First-principles data

Within HSEsol, Cd8Mg3PbTe12 (P1) is found to have a computed E_gap with SO coupling of 1.24 eV, a density ρ of 5.41 g/cc and a ΔE vs. competing phases of 38 meV/atom.

HgLi2SiSe4 (I-42m) was studied in HSE06, where its computed Eg (direct) equals 2.33 eV and its computed E_gap with SO coupling equals 2.20 eV.

Within HSE06, ZnAg2SiO4 (Pc) is found to have a cell volume per atom of 13.2 Å3/atom. When it is measured, the volume is 12.98 Å³/atom (diffraction).

Zn5Sr2Si3(112) (P4mm) was studied in r²SCAN, where its NH3 adsorption energy ΔE_ads in the molecular state from r2SCAN equals -0.82 eV.

Ta2Ba2O7 (Imma) was studied in r²SCAN, where its E_f equals -3.25 eV per atom.

Ce2Te5 (Cmcm) was studied in r2SCAN+rVV10, where its E_f equals -1.32 eV per atom.

In2TeS4 (I4/m) was studied in r²SCAN, where its shear modulus equals 16 GPa and its Young modulus equals 38 GPa.

Within r²SCAN, La2Pt3Ge (Pmm2) is found to have a shear modulus of 19 GPa and a Young modulus of 53 GPa.

Within r²SCAN, lithium fluorosulfonate (C2/m) is found to have a cell volume per atom of 13.0 Å3/atom. Experiment gives it a volume of 13.50 Å³/atom (diffraction).

Within r2SCAN+rVV10, Ta4Bi5NaO18 (Cm) is found to have an electron DOS mass of 1.92 m_0, a m*_DOS,h of 3.95 m_0, a minimum energy separation to the next conduction band for states near the CBM of 0.00 eV, a smallest principal value of the conduction-band effective mass tensor of 0.52 m_0, an absolute CBM offset between spin channels of 0.00 eV and a CB to CB+1 separation ΔE at the CBM k-point of 0.02 eV.

BaTiTeO6 (P-31c) was studied in r²SCAN, where its shear modulus equals 41 GPa and its Young modulus equals 108 GPa.

Al4Ag4Sc3 (Immm) was studied in LDA, where its E_f equals -0.39 eV per atom.

Within r2SCAN+U+rVV10, NiAsO3 (P1) is found to have a computed Eg (direct) of 3.34 eV and a computed E_gap with SO coupling of 3.14 eV.

La3Ta2N6 (I4/mmm) was studied in r²SCAN, where its E_f equals -1.64 eV per atom.

Within r²SCAN, IrPtCa2O6 (C2/m) is found to have a magnetization M of 0.00 Bohr magnetons per atom.

SnAuCu(112) (I4/mmm) was studied in r²SCAN, where its work function Φ equals 4.54 eV.

Bi on Sn's site in ZnIn2SnP4 (I-42m) was studied in the study of a defect (r2SCAN, along one configuration coordinate), where its FWHM of the defect emission band at 300 K equals 0.25 eV and its total Huang-Rhys (HR) factor of the defect centre equals 5.7.

sodium silicide(201) (C2/c) was studied in r²SCAN (remark: perhaps lowered by a distortion), where its specific surface energy equals 0.33 J m⁻².

Within r²SCAN, copper germanide (Pm-3m) is found to have a bulk modulus of 143 GPa.

IrOsSc2(311) (Fm-3m) was studied in r²SCAN, where its specific surface energy equals 2.25 J m⁻².

Interstitial oxygen in monoclinic Nb6C5 was studied in r²SCAN, where its binding energy Eb of one inserted O atom equals 2.97 eV, its relaxation volume of one O interstitial equals 2.1 Å³ and its difference in total cell magnetic moment (with minus without one interstitial O atom) equals 0.00 Bohr magnetons.

SnZnSbP (I2_12_12_1) was studied in HSE06, where its computed band gap Eg equals 0.51 eV.

Within r²SCAN, Al47Sc16Ca (I4/mmm) is found to have an E_f of -0.45 eV per atom.

Mg2InSbO6 (R3) was studied in HSE06, where its computed band gap Eg equals 4.07 eV.